Q: What does SevenNet-0 (machine-learned potential) give for the (110) surface of ThNiSi [I41md] (10.0 Å film)?
A: The surface formation energy is 1.2 J m-2.

Task: estimate the r2SCAN+rVV10 result for an I dopant on a Se site (I_Se) (next to 1 Ag, 2 Ga and 1 Mg) in MgAgGaSe3 [Cm] (x_I = 8.33%).
Answer: calculated largest gap near EF 0.590 eV and calculated energy gap between occupied and unoccupied states 0.000 eV

Q: What does hybrid DFT (HSE06) give for Sc substituting for Be (site 2 of 2) in BeP2 [C2/c] (1 in 8)?
A: The calculated largest gap near EF is 1.002 eV and the calculated energy gap between occupied and unoccupied states is 0.000 eV.

Q: What does hybrid DFT (HSE06) give for a neutral Sr-site vacancy (V_Sr) in SrPdAg4 [P-6m2] (calculated in a cell of 36 atoms)?
A: The electronic density of states near the Fermi level (within about 0.4 eV) is 0.229 states/eV per atom.

Q: What does DFT-PBEsol give for SrCuMnSe3 [Cmcm]?
A: The bulk elastic modulus is 58 GPa.

Experiment gives Sb4S3Se3 (alloy, Pnma) a band gap of 1.33 eV (nanostructure, optical absorption).
Task: estimate the rev-vdW-DF2 result for a neutral Sb-site vacancy (V_Sb) (next to 5 S and 1 Se) in Sb4S3Se3 [P2_1/m] (calculated in a cell of 40 atoms).
Answer: calculated largest gap near EF 0.723 eV and calculated energy gap between occupied and unoccupied states 0.000 eV

Q: What does DFT (r2SCAN) give for the (010) face of IrIn2BiO8 [Cmmm] (thickness t = 10.4 Å) (remark: not the ground state)?
A: The surface formation energy is 0.6 J m-2.

Task: estimate the DFT-PBEsol result for a Ta dopant on a Ti site (Ta_Ti) in TiW6 [R-3m] (sublattice concentration 1/4) (remark: doubtful).
Answer: substitution energy E_sub 0.2 eV

Q: What does hybrid DFT (HSE06) give for Au substituting for Ag in Ag2HgSnS2Se2 [C2] (12.5% Au)?
A: The length of lattice vector a is 13.54 Å, the lattice parameter b is 5.837 Å, the c lattice constant is 5.940 Å, the ⟨dNN⟩ (dopant site, 4-fold coordination) is 2.734 Å and the ΔV/V (per-atom volumes) is -0.185 %.

Task: estimate the hybrid DFT (HSE06) result for the (10-11) face of Mg3Ga [R-3m] (thickness t = 10.4 Å) (remark: doubtful: it includes the strain energy of another functional's geometry).
Answer: surface formation energy 0.6 J m-2

Q: What does MVS give for the (100) face of BaCuCrAs2 [I-4m2] (thickness t = 8.1 Å)?
A: The net magnetization is 0.6 Bohr magnetons per atom.

Task: estimate the HSE06+D3(BJ) result for a two-dimensional structure of NbMn2S6 [C2/m] (2L) (remark: doubtful: the cells may be in different spin or electronic states, so their differences needn't come from the stated change).
Answer: electronic density of states near the Fermi level (within about 0.2 eV) 0.214 states/eV per atom and spin polarization near the Fermi level 47.56 %

Task: estimate the hybrid DFT (HSE06) result for the (110) face of CaMgYZn [F-43m] (thickness t = 5.2 Å).
Answer: electronic density of states near the Fermi level (within about 0.2 eV) 0.506 states/eV per atom

Task: estimate the DFT (r2SCAN) result for Mo3WS6 [Pm].
Answer: heat of formation -0.8 eV atom⁻¹

Q: What does SCAN give for LaRh2P2 [P4/nmm]?
A: The electronic density of states near the Fermi level (within about 0.4 eV) is 0.498 states/eV per atom.

Task: estimate the WC result for a P dopant on a Se site (P_Se) (next to 4 Rh) in MnRh5Se8 [I-4m2] (sublattice concentration 1/16).
Answer: electronic density of states near the Fermi level (within about 0.4 eV) 0.490 states/eV per atom, spin polarization near the Fermi level 3.42 %, total spin magnetic moment of the cell 6.931 μB and highest spin magnetic moment among all atomic sites 3.553 μB